Relaxed structures from a DFT study of W on Sb's site in Sb2Se3 (Pnma)

They can include metastable forms and reference structures, such as a clean host or a free molecule. Learned potentials proposed many of the starting structures, and made any amorphous part.

A periodic cell (23 Sb, 36 Se and 1 W atoms, charge +1, net moment 2 μB), relaxed in DD-RSH-CAM:
60
Lattice="0 0 -11.609 0 -11.9659 0 -12.0115 0 0" pbc="T T T"
Sb -4.334 -4.895 -11.218
Sb -4.113 -0.926 -11.197
Sb -4.275 -8.859 -11.119
Se -10.44 -9.096 -10.978
Se -10.498 -5.089 -10.977
Se -10.49 -1.123 -10.94
Se -6.629 -0.735 -10.425
Se -6.786 -9.124 -10.349
Se -6.663 -4.91 -10.094
Sb -11.643 -11.062 -9.622
Sb -11.625 -7.092 -9.638
Sb -11.678 -3.097 -9.61
Se -3.495 -10.926 -9.364
Se -3.572 -6.978 -9.374
Se -3.569 -2.862 -9.346
Se -9.525 -11.044 -8.013
Se -9.516 -7.052 -8.022
Se -9.542 -3.074 -8.026
Sb -5.66 -10.9 -7.781
Sb -5.719 -2.957 -7.791
Sb -5.729 -6.914 -7.741
Se -0.651 -9.026 -7.272
Se -0.653 -5.058 -7.272
Se -0.659 -1.06 -7.281
Se -4.494 -8.906 -6.459
Se -4.521 -4.921 -6.513
Se -4.579 -0.932 -6.357
Sb -10.301 -9.056 -6.239
Sb -10.298 -5.07 -6.243
Sb -10.309 -1.086 -6.241
Sb -1.729 -7.03 -5.358
Sb -1.726 -11.009 -5.342
Sb -1.733 -3.034 -5.347
Se -7.567 -10.902 -5.188
Se -7.535 -6.957 -5.158
Se -7.593 -2.929 -5.123
Se -11.376 -11.032 -4.303
Se -11.392 -7.032 -4.296
Se -11.388 -3.068 -4.307
Sb -6.334 -8.927 -3.869
Sb -6.383 -0.923 -3.926
Sb -6.427 -4.928 -3.72
Se -2.483 -9.021 -3.56
Se -2.542 -5.031 -3.567
Se -2.474 -1.04 -3.556
Se -8.57 -4.932 -2.227
Se -8.341 -9.09 -2.101
Sb -0.34 -8.993 -1.999
Sb -0.419 -5.02 -1.983
Sb -0.339 -1.03 -1.967
Se -8.408 -0.682 -1.991
Se -5.169 -10.951 -1.653
Se -5.376 -6.886 -1.459
Se -5.375 -2.962 -1.503
Se -1.473 -10.989 -0.618
W -7.265 -10.89 -0.581
Se -1.546 -7.033 -0.614
Se -1.552 -2.994 -0.615
Sb -7.783 -6.925 -0.468
Sb -7.724 -2.843 -0.399

A periodic cell (23 Sb, 36 Se and 1 W atoms, net moment 3 μB), relaxed in DD-RSH-CAM:
60
Lattice="0 0 -11.609 0 -11.9659 0 -12.0115 0 0" pbc="T T T"
Sb -4.225 -8.902 -11.279
Sb -4.237 -0.867 -11.275
Sb -4.309 -4.88 -11.169
Se -10.419 -9.14 -10.973
Se -10.494 -5.09 -10.955
Se -10.494 -1.113 -10.945
Se -6.678 -9.045 -10.345
Se -6.699 -0.746 -10.35
Se -6.65 -4.924 -10.089
Sb -11.654 -11.075 -9.614
Sb -11.606 -7.106 -9.617
Sb -11.678 -3.103 -9.6
Se -3.493 -10.894 -9.436
Se -3.535 -6.963 -9.412
Se -3.574 -2.861 -9.393
Se -9.531 -11.054 -8.013
Se -9.493 -7.071 -8.023
Se -9.534 -3.073 -8.03
Sb -5.605 -10.882 -7.798
Sb -5.637 -6.903 -7.806
Sb -5.672 -2.914 -7.773
Se -0.635 -9.036 -7.266
Se -0.632 -5.074 -7.305
Se -0.645 -1.062 -7.273
Se -4.526 -4.898 -6.472
Se -4.468 -8.893 -6.445
Se -4.487 -0.906 -6.443
Sb -10.277 -9.075 -6.228
Sb -10.285 -5.083 -6.247
Sb -10.286 -1.103 -6.233
Sb -1.727 -11.017 -5.359
Sb -1.731 -7.041 -5.355
Sb -1.736 -3.035 -5.355
Se -7.539 -10.929 -5.167
Se -7.565 -6.972 -5.136
Se -7.585 -2.904 -5.127
Se -11.375 -11.036 -4.309
Se -11.382 -7.036 -4.31
Se -11.379 -3.077 -4.329
Sb -6.396 -8.948 -3.792
Sb -6.472 -4.942 -3.759
Sb -6.405 -0.934 -3.784
Se -2.472 -9.022 -3.56
Se -2.511 -5.034 -3.565
Se -2.473 -1.051 -3.566
Se -8.587 -4.914 -2.218
Se -8.436 -9.068 -2.08
Sb -0.319 -8.997 -2.01
Sb -0.38 -5.014 -1.984
Sb -0.333 -1.033 -1.979
Se -8.442 -0.745 -2.042
Se -5.292 -10.903 -1.538
Se -5.393 -6.884 -1.501
Se -5.402 -2.946 -1.492
Se -1.476 -10.99 -0.642
Se -1.507 -7.021 -0.631
Se -1.54 -3.001 -0.631
W -7.505 -10.87 -0.428
Sb -7.754 -6.946 -0.431
Sb -7.76 -2.864 -0.42

A periodic cell (23 Sb, 36 Se and 1 W atoms, charge -1, net moment 2 μB), relaxed in DD-RSH-CAM:
60
Lattice="0 0 -11.609 0 -11.9659 0 -12.0115 0 0" pbc="T T T"
Se -10.02 -9.872 -11.399
Sb -4.247 -8.722 -11.317
Sb -4.287 -0.637 -11.35
Sb -4.295 -4.671 -11.175
Se -10.474 -5.242 -10.946
Se -10.491 -1.417 -10.936
Se -6.755 -0.547 -10.385
Se -6.679 -8.856 -10.343
Se -6.646 -4.75 -10.097
Sb -11.47 -11.246 -9.764
Sb -11.735 -3.325 -9.651
Sb -11.606 -7.231 -9.639
Se -3.504 -10.735 -9.476
Se -3.52 -6.795 -9.45
Se -3.591 -2.666 -9.422
Se -9.47 -11.187 -7.982
Se -9.526 -7.176 -7.995
Se -9.591 -3.236 -7.999
Sb -5.635 -6.74 -7.868
Sb -5.603 -10.723 -7.839
Sb -5.676 -2.746 -7.805
Se -0.678 -1.186 -7.259
Se -0.661 -9.158 -7.235
Se -0.679 -5.201 -7.198
Se -4.451 -8.733 -6.506
Se -4.533 -4.729 -6.507
Se -4.481 -0.743 -6.473
Sb -10.29 -9.219 -6.24
Sb -10.301 -5.221 -6.195
Sb -10.316 -1.262 -6.24
Sb -1.725 -11.21 -5.357
Sb -1.715 -7.234 -5.354
Sb -1.722 -3.233 -5.371
Se -7.485 -10.755 -5.157
Se -7.508 -6.816 -5.184
Se -7.572 -2.739 -5.131
Se -11.376 -11.171 -4.274
Se -11.386 -3.18 -4.27
Se -11.387 -7.183 -4.244
Sb -6.305 -8.778 -3.818
Sb -6.453 -4.782 -3.811
Sb -6.392 -0.766 -3.746
Se -2.495 -9.181 -3.544
Se -2.523 -5.163 -3.541
Se -2.491 -1.175 -3.535
Se -8.567 -4.761 -2.26
Se -8.387 -8.832 -2.187
Sb -0.314 -9.172 -2.074
Se -8.455 -0.57 -2.062
Sb -0.383 -5.157 -2.008
Sb -0.353 -1.157 -1.999
Se -5.33 -10.727 -1.572
Se -5.348 -6.696 -1.536
Se -5.373 -2.779 -1.534
Se -1.456 -11.115 -0.589
Se -1.438 -7.177 -0.623
Se -1.518 -3.149 -0.604
Sb -7.726 -6.75 -0.503
W -7.623 -10.64 -0.424
Sb -7.729 -2.664 -0.444

A periodic cell (23 Sb, 36 Se and 1 W atoms, charge -2, net moment 3 μB), relaxed in DD-RSH-CAM with forces of up to 0.10 eV/Å left:
60
Lattice="0 0 -11.609 0 -11.9659 0 -12.0115 0 0" pbc="T T T"
Se -9.918 -9.758 -11.538
Sb -4.3 -0.722 -11.352
Sb -4.238 -8.769 -11.323
Sb -4.36 -4.717 -11.202
Se -10.479 -1.391 -10.983
Se -10.569 -5.382 -10.839
Se -6.678 -8.917 -10.389
Se -6.768 -0.586 -10.414
Se -6.702 -4.799 -10.107
Sb -11.587 -10.539 -9.762
Sb -11.706 -3.277 -9.738
Se -3.523 -10.776 -9.483
Se -3.551 -6.822 -9.454
Sb -11.942 -7.389 -9.381
Se -3.64 -2.712 -9.427
Se -9.689 -7.178 -7.984
Se -9.599 -3.127 -7.99
Se -9.574 -10.954 -7.948
Sb -5.656 -6.757 -7.856
Sb -5.614 -10.743 -7.825
Sb -5.702 -2.775 -7.776
Se -0.75 -1.08 -7.159
Se -0.745 -5.072 -7.106
Se -0.719 -9.052 -6.991
Se -4.424 -8.748 -6.533
Se -4.528 -4.756 -6.507
Se -4.475 -0.773 -6.477
Sb -10.361 -1.127 -6.276
Sb -10.362 -5.08 -6.186
Sb -10.281 -9.096 -6.118
Sb -1.763 -11.174 -5.166
Se -7.441 -10.785 -5.171
Sb -1.767 -7.077 -5.208
Se -7.503 -6.846 -5.2
Sb -1.733 -3.079 -5.236
Se -7.569 -2.767 -5.134
Se -11.387 -11.106 -4.16
Se -11.354 -3.087 -4.232
Se -11.422 -7.02 -4.135
Sb -6.242 -8.794 -3.866
Sb -6.49 -4.806 -3.766
Sb -6.361 -0.814 -3.75
Se -2.503 -9.073 -3.438
Se -2.518 -5.026 -3.39
Se -2.455 -1.12 -3.365
Se -8.324 -8.872 -2.264
Se -8.63 -4.8 -2.255
Se -8.469 -0.617 -2.117
Sb -0.26 -9.092 -2.044
Sb -0.339 -5.093 -1.871
Sb -0.214 -1.099 -1.752
Se -5.275 -10.771 -1.6
Se -5.38 -6.731 -1.531
Se -5.41 -2.82 -1.54
Se -1.441 -7.125 -0.558
Se -1.432 -10.972 -0.533
W -7.596 -10.709 -0.504
Sb -7.773 -6.828 -0.493
Se -1.541 -3.069 -0.509
Sb -7.835 -2.682 -0.443

A periodic cell (23 Sb, 36 Se and 1 W atoms, charge +2, net moment 1 μB), relaxed in DD-RSH-CAM with forces of up to 0.12 eV/Å left:
60
Lattice="0 0 -11.609 0 -11.9659 0 -12.0115 0 0" pbc="T T T"
Sb -4.338 -4.958 -11.272
Sb -4.15 -8.893 -11.088
Sb -4.163 -1.028 -11.056
Se -10.453 -9.007 -10.963
Se -10.491 -5.029 -10.993
Se -10.48 -1.059 -10.959
Se -6.711 -9.213 -10.427
Se -6.721 -0.744 -10.405
Se -6.654 -4.995 -10.098
Sb -11.647 -11 -9.653
Sb -11.64 -7.017 -9.638
Sb -11.667 -3.034 -9.638
Se -3.498 -10.958 -9.295
Se -3.556 -7.042 -9.324
Se -3.588 -2.918 -9.308
Se -9.545 -10.985 -8.01
Se -9.528 -6.99 -8.018
Se -9.546 -3.013 -8.025
Sb -5.704 -10.942 -7.785
Sb -5.746 -6.938 -7.772
Sb -5.781 -3.008 -7.757
Se -0.673 -8.96 -7.271
Se -0.669 -4.987 -7.257
Se -0.677 -1.005 -7.272
Se -4.531 -4.964 -6.534
Se -4.558 -8.946 -6.392
Se -4.594 -0.981 -6.392
Sb -10.325 -8.997 -6.248
Sb -10.313 -5.002 -6.248
Sb -10.327 -1.022 -6.246
Sb -1.735 -6.966 -5.356
Sb -1.736 -2.969 -5.358
Sb -1.731 -10.948 -5.341
Se -7.607 -10.99 -5.209
Se -7.562 -6.99 -5.122
Se -7.578 -3.01 -5.145
Se -11.387 -10.973 -4.302
Se -11.412 -6.96 -4.277
Se -11.406 -3.013 -4.29
Sb -6.326 -9.001 -4.01
Sb -6.336 -1.005 -4.015
Sb -6.393 -4.991 -3.695
Se -2.49 -8.962 -3.556
Se -2.58 -4.971 -3.569
Se -2.495 -0.982 -3.56
Se -8.551 -4.974 -2.218
Se -8.277 -9.249 -2.008
Sb -0.357 -8.938 -1.984
Sb -0.464 -4.958 -2.003
Sb -0.367 -0.973 -1.97
Se -8.294 -0.729 -1.985
Se -5.071 -10.972 -1.822
Se -5.343 -6.944 -1.455
Se -5.359 -3.017 -1.455
W -7.036 -10.97 -0.683
Se -1.494 -10.93 -0.603
Se -1.559 -6.978 -0.597
Se -1.572 -2.921 -0.594
Sb -7.736 -7.011 -0.418
Sb -7.753 -2.96 -0.426

A periodic cell (23 Sb, 36 Se and 1 W atoms, charge -3, net moment 2 μB), relaxed in DD-RSH-CAM:
60
Lattice="0 0 -11.609 0 -11.9659 0 -12.0115 0 0" pbc="T T T"
Se -9.868 -9.36 -11.313
Sb -4.321 -9.099 -11.341
Sb -4.327 -0.984 -11.318
Sb -4.312 -5.011 -11.167
Se -9.889 -0.558 -11.136
Se -10.51 -5.208 -10.896
Se -6.769 -9.175 -10.378
Se -6.79 -0.855 -10.388
Se -6.698 -5.051 -10.141
Sb -11.577 -10.596 -9.862
Sb -11.804 -3.204 -9.913
Sb -11.877 -7.185 -9.609
Se -3.56 -11.008 -9.478
Se -3.61 -7.096 -9.459
Se -3.685 -2.966 -9.42
Se -9.675 -7.041 -8.005
Se -9.581 -3.024 -7.969
Se -9.574 -10.85 -7.933
Sb -5.637 -10.977 -7.763
Sb -5.695 -6.999 -7.83
Sb -5.759 -2.996 -7.753
Se -0.705 -4.94 -7.136
Se -0.699 -0.927 -7.134
Se -0.718 -8.897 -7.025
Se -4.422 -8.978 -6.526
Se -4.545 -4.995 -6.513
Se -4.42 -1.016 -6.531
Sb -10.285 -1.032 -6.292
Sb -10.278 -8.945 -6.172
Sb -10.309 -4.943 -6.221
Sb -1.749 -6.827 -5.27
Sb -1.697 -2.898 -5.29
Se -7.4 -11.053 -5.172
Sb -1.752 -10.901 -5.231
Se -7.5 -7.095 -5.147
Se -7.505 -2.986 -5.112
Se -11.358 -2.942 -4.217
Se -11.433 -10.935 -4.108
Se -11.463 -6.915 -4.104
Sb -6.274 -9.065 -3.797
Sb -6.446 -5.046 -3.751
Sb -6.252 -1.058 -3.73
Se -2.532 -8.919 -3.446
Se -2.539 -4.861 -3.407
Se -2.453 -0.966 -3.396
Se -8.608 -5.015 -2.267
Se -8.405 -9.163 -2.243
Se -8.425 -0.891 -2.201
Sb -0.314 -8.891 -2.045
Sb -0.237 -0.905 -1.952
Sb -0.369 -4.975 -1.892
Se -5.545 -11.019 -1.474
Se -5.389 -6.989 -1.545
Se -5.464 -3.055 -1.516
Se -1.535 -6.952 -0.551
Se -1.409 -10.894 -0.549
Sb -7.771 -7.045 -0.479
Se -1.48 -2.975 -0.45
W -7.93 -11.001 -0.398
Sb -7.88 -2.909 -0.442

A periodic cell (23 Sb, 36 Se and 1 W atoms, charge -2, net moment 1 μB), relaxed in DD-RSH-CAM:
60
Lattice="0 0 -11.609 0 -11.9659 0 -12.0115 0 0" pbc="T T T"
Sb -4.259 -0.689 -11.397
Sb -4.254 -8.736 -11.3
Sb -4.355 -4.688 -11.2
Se -10.491 -1.432 -10.961
Se -10.546 -5.411 -10.846
Se -6.764 -0.533 -10.455
Se -6.7 -8.926 -10.382
Se -6.695 -4.784 -10.106
Sb -11.555 -10.544 -9.681
Sb -11.717 -3.326 -9.737
Se -3.513 -10.77 -9.491
Se -3.557 -6.816 -9.456
Sb -11.88 -7.41 -9.381
Se -3.634 -2.7 -9.435
Se -9.607 -3.14 -7.981
Se -9.556 -10.941 -7.936
Sb -5.609 -10.744 -7.854
Se -9.667 -7.179 -7.95
Sb -5.666 -6.758 -7.853
Sb -5.696 -2.776 -7.799
Se -0.744 -1.085 -7.163
Se -0.739 -5.086 -7.092
Se -0.707 -9.052 -6.995
Se -4.431 -8.751 -6.548
Se -4.528 -4.757 -6.514
Se -4.481 -0.775 -6.476
Sb -10.366 -1.147 -6.26
Sb -10.358 -5.079 -6.169
Sb -10.287 -9.098 -6.077
Sb -1.772 -11.189 -5.175
Se -7.451 -10.778 -5.159
Sb -1.774 -7.078 -5.233
Se -7.505 -6.839 -5.199
Sb -1.743 -3.07 -5.238
Se -7.574 -2.761 -5.124
Se -11.396 -11.113 -4.163
Se -11.358 -3.081 -4.243
Se -11.436 -7.028 -4.138
Sb -6.247 -8.777 -3.858
Sb -6.487 -4.795 -3.768
Sb -6.347 -0.802 -3.764
Se -2.534 -9.079 -3.457
Se -2.518 -5.03 -3.401
Se -2.445 -1.12 -3.369
Se -8.324 -8.858 -2.255
Se -8.623 -4.801 -2.248
Sb -0.316 -9.089 -2.06
Se -8.439 -0.592 -2.107
Sb -0.35 -5.105 -1.885
Sb -0.198 -1.085 -1.705
Se -5.311 -10.766 -1.585
Se -5.38 -6.721 -1.53
Se -5.391 -2.81 -1.541
Se -1.468 -7.123 -0.563
Se -1.446 -10.984 -0.522
W -7.609 -10.667 -0.507
Sb -7.78 -6.781 -0.519
Se -1.537 -3.08 -0.512
Sb -7.8 -2.63 -0.414
Se -9.947 -9.967 -0.005

A periodic cell (23 Sb, 36 Se and 1 W atoms, charge -2, net moment 3 μB), relaxed in DD-RSH-CAM:
60
Lattice="0 0 -11.609 0 -11.9659 0 -12.0115 0 0" pbc="T T T"
Se -9.965 -9.844 -11.601
Sb -4.291 -0.706 -11.387
Sb -4.255 -8.753 -11.318
Sb -4.346 -4.707 -11.192
Se -10.479 -1.409 -10.969
Se -10.552 -5.392 -10.848
Se -6.693 -8.927 -10.382
Se -6.771 -0.586 -10.433
Se -6.688 -4.796 -10.102
Sb -11.551 -10.504 -9.7
Sb -11.704 -3.304 -9.735
Se -3.52 -10.783 -9.493
Se -3.552 -6.825 -9.453
Sb -11.896 -7.398 -9.355
Se -3.612 -2.725 -9.43
Se -9.666 -7.164 -7.958
Se -9.602 -3.127 -7.98
Se -9.558 -10.918 -7.941
Sb -5.661 -6.763 -7.864
Sb -5.605 -10.754 -7.841
Sb -5.675 -2.788 -7.799
Se -0.743 -1.068 -7.167
Se -0.737 -5.071 -7.093
Se -0.703 -9.034 -6.988
Se -4.429 -8.761 -6.544
Se -4.531 -4.772 -6.5
Se -4.469 -0.782 -6.475
Sb -10.37 -1.13 -6.253
Sb -10.357 -5.065 -6.169
Sb -10.278 -9.082 -6.079
Sb -1.772 -11.185 -5.176
Se -7.449 -10.797 -5.166
Sb -1.774 -7.062 -5.226
Se -7.509 -6.858 -5.205
Sb -1.748 -3.056 -5.235
Se -7.577 -2.773 -5.128
Se -11.356 -3.069 -4.25
Se -11.39 -11.097 -4.173
Se -11.439 -7.014 -4.127
Sb -6.246 -8.796 -3.875
Sb -6.497 -4.812 -3.773
Sb -6.352 -0.825 -3.755
Se -2.539 -9.069 -3.462
Se -2.518 -5.01 -3.401
Se -2.444 -1.112 -3.374
Se -8.32 -8.873 -2.26
Se -8.633 -4.821 -2.256
Sb -0.32 -9.093 -2.051
Se -8.455 -0.612 -2.109
Sb -0.347 -5.095 -1.879
Sb -0.188 -1.072 -1.697
Se -5.284 -10.779 -1.592
Se -5.38 -6.737 -1.531
Se -5.405 -2.83 -1.544
Se -1.466 -7.114 -0.563
Se -1.471 -10.992 -0.532
W -7.592 -10.701 -0.504
Sb -7.781 -6.815 -0.516
Se -1.536 -3.058 -0.512
Sb -7.825 -2.668 -0.433

A periodic cell (24 Sb and 36 Se atoms), relaxed in HSE06:
60
Lattice="0 0 -11.609 0 -11.9659 0 -12.0115 0 0" pbc="T T T"
Sb -4.267 -8.948 -11.147
Sb -4.262 -4.963 -11.147
Sb -4.265 -0.974 -11.145
Se -10.476 -9.091 -10.937
Se -10.467 -5.105 -10.922
Se -10.469 -1.116 -10.923
Se -6.617 -8.984 -10.089
Se -6.612 -4.993 -10.091
Se -6.616 -1.004 -10.09
Sb -11.627 -11.091 -9.578
Sb -11.624 -7.101 -9.576
Sb -11.61 -3.115 -9.563
Se -3.47 -10.97 -9.355
Se -3.476 -6.981 -9.359
Se -3.464 -2.991 -9.357
Se -9.521 -11.069 -7.982
Se -9.517 -7.084 -7.983
Se -9.5 -3.095 -7.984
Sb -5.585 -10.954 -7.77
Sb -5.588 -6.965 -7.76
Sb -5.582 -2.973 -7.774
Se -0.616 -9.061 -7.238
Se -0.618 -5.071 -7.242
Se -0.621 -1.076 -7.236
Se -4.459 -8.957 -6.409
Se -4.458 -4.967 -6.408
Se -4.458 -0.979 -6.408
Sb -10.273 -9.102 -6.188
Sb -10.28 -5.117 -6.194
Sb -10.276 -1.123 -6.192
Sb -1.718 -11.057 -5.361
Sb -1.725 -7.075 -5.33
Sb -1.72 -3.079 -5.335
Se -7.541 -11.009 -5.127
Se -7.538 -7.025 -5.132
Se -7.537 -3.037 -5.131
Se -11.378 -11.061 -4.303
Se -11.378 -7.066 -4.293
Se -11.379 -3.078 -4.287
Sb -6.414 -9.017 -3.763
Sb -6.411 -5.026 -3.78
Sb -6.415 -1.037 -3.765
Se -2.485 -1.07 -3.554
Se -2.489 -9.047 -3.547
Se -2.482 -5.058 -3.549
Se -8.528 -8.989 -2.175
Se -8.519 -5.006 -2.178
Se -8.525 -1.016 -2.177
Sb -0.379 -9.021 -1.963
Sb -0.377 -5.032 -1.962
Sb -0.38 -1.045 -1.969
Se -5.379 -10.98 -1.451
Se -5.375 -2.998 -1.453
Se -5.374 -6.99 -1.445
Se -1.527 -11.014 -0.615
Se -1.525 -7.028 -0.614
Se -1.522 -3.036 -0.614
Sb -7.726 -10.977 -0.383
Sb -7.722 -6.986 -0.389
Sb -7.723 -3.003 -0.395
